Computed values

formula  space group  functional  volume [Å³ per atom]  measured
ZnIr2Ca2  Immm  r2SCAN  20.4  -
K3Tl3SnO8  R-3m  r2SCAN  16.4  -
ZrNb7  R-3m  r2SCAN  18.6  -
CuAlTe2  I-42d  r2SCAN  27.4  -
SiTe  C2/m  r²SCAN+rVV10  31.1  -
cubic Yb2O3  -  r2SCAN  14.1  volume 14.18 Å³/atom (diffraction)
SnZnCu2TeSe3  Cm  r²SCAN+rVV10  24.1  -
Tl2MgC2O6  R-3  r²SCAN+rVV10  14.3  -
Be16Si16BiAs15P16  P1  r²SCANh  17.9  -
Al4Rh3  R-3m  r2SCAN  14.6  -
SnAl8Cd15Ag8S32  I-4  HSEsol  22.9  -
mullite-type Mn2PrO5  -  r²SCAN+U  11.8  volume 11.60 Å³/atom (diffraction)
Pt3Ho  Pm-3m  r2SCAN  16.9  volume 16.71 Å³/atom (diffraction)
K6HgCl8  Fm-3m  r²SCAN+rVV10  31.5  -
FePd7  Fm-3m  r2SCAN  14.7  -
CaNiGe2  Cmcm  r2SCAN  18.2  -
SrPt2As2  P21/c  r²SCAN+rVV10  19.7  -
MgB2C2  Pnnm  r2SCAN  9.2  -
NbHfC2  C2/m  r2SCAN  11.8  -
Bi2MgCa2  Cmc21  r²SCAN+rVV10  30.9  -
Fe3Ir8  C2/m  r2SCAN  13.7  -
antifluorite Na2O  -  r2SCAN  13.8  volume 14.25 Å³/atom (diffraction)
CaN6  Fddd  HSE06  13.4  -
Tl2GeSe3  P-1  r²SCAN+rVV10  29.0  -